Simulation summary

We ran DFT-PBEsol on NaCu₄Sb in F-43m and found that its magnetic moment is 0.00 μ_B/atom. We ran r2SCAN+U+rVV10 on MnV₂F₁₂ in P2₁ (remark: the magnetic order is undecided) and found that its magnetic moment is 0.33 μ_B/atom. We ran DFT (r2SCAN) on TiPtAl5 in P4/mmm and found that its magnetic moment is 0.00 μ_B/atom. When Mg₈Ni₁₅RuIn₈ in F-43m is calculated with DFT (r2SCAN), the magnetic moment is 0.12 μ_B/atom. When Ge₂ClF₃ in P2₁3 is calculated with r2SCAN+rVV10, the magnetic moment is 0.00 μ_B/atom. We ran DFT (r2SCAN) on NiPt₂Sb₃ in P6₃/mmc and found that its magnetic moment is 0.00 μ_B/atom. When NiTiO3 (R-3) is measured, the saturation moment per atom is 0.446 μB (in a saturating field, 1.5 K, pulsed-field magnetisation). When NiTiO₃ in Imm2 is calculated with DFT (r2SCAN), the magnetic moment is 0.00 μ_B/atom. When SrLaO2(O2) in Cm is calculated with DFT (r2SCAN) (remark: the magnetic order is undecided), the magnetic moment is 0.17 μ_B/atom. We ran DFT (r2SCAN) on Mn₄TiN₅ in I4/mmm and found that its magnetic moment is 0.00 μ_B/atom. When CuAl₅O₉ in P321 is calculated with DFT (r2SCAN) (remark: the magnetic order is undecided), the magnetic moment is 0.13 μ_B/atom. We ran DFT (r2SCAN) on Al₃TaW₃N₈ in P6₃/mmc and found that its magnetic moment is 0.00 μ_B/atom. When Y₄Te₅ in I4/m is calculated with DFT (r2SCAN), the magnetic moment is 0.00 μ_B/atom. When ZnAl₂SiP₄ in I-42m is calculated with DFT (r2SCAN), the magnetic moment is 0.00 μ_B/atom. We ran r2SCAN+rVV10 on Ba₁₂Mg₂ZrAs₈Te₄ in P2 and found that its magnetic moment is 0.00 μ_B/atom. We ran DFT (r2SCAN) on ZrNb₂C₂ in Immm and found that its magnetic moment is 0.00 μ_B/atom. We ran HSE06+D3 on Li₂CdGeSe₂S₂ in Pmn2₁ and found that its magnetic moment is 0.00 μ_B/atom. We ran DFT (r2SCAN) on Ba₆La₂Al₃IrO₁₅ in Cmc2₁ and found that its magnetic moment is 0.00 μ_B/atom. When YSc(BO₃)₂ in R-3 is calculated with DFT (r2SCAN), the magnetic moment is 0.00 μ_B/atom. We ran r2SCAN+rVV10 on Mg₃Be₄Te₇ in P2₁ and found that its magnetic moment is 0.00 μ_B/atom. We ran DFT (r2SCAN) on CeTi7O16 in Cm and found that its magnetic moment is 0.00 μ_B/atom. When ordered In₀.₈₇₅Al₀.₁₂₅As in P2₁2₁2 is calculated with r2SCAN+rVV10, the magnetic moment is 0.00 μ_B/atom. We ran DFT (r2SCAN) on Pd₃Pt₅Au₄ in P-1 and found that its magnetic moment is 0.00 μ_B/atom. We ran DFT (r2SCAN) on TiRh₂Zn in Fm-3m and found that its magnetic moment is 0.00 μ_B/atom. When NaWO3 in P4/mbm is calculated with DFT (r2SCAN), the magnetic moment is 0.00 μ_B/atom.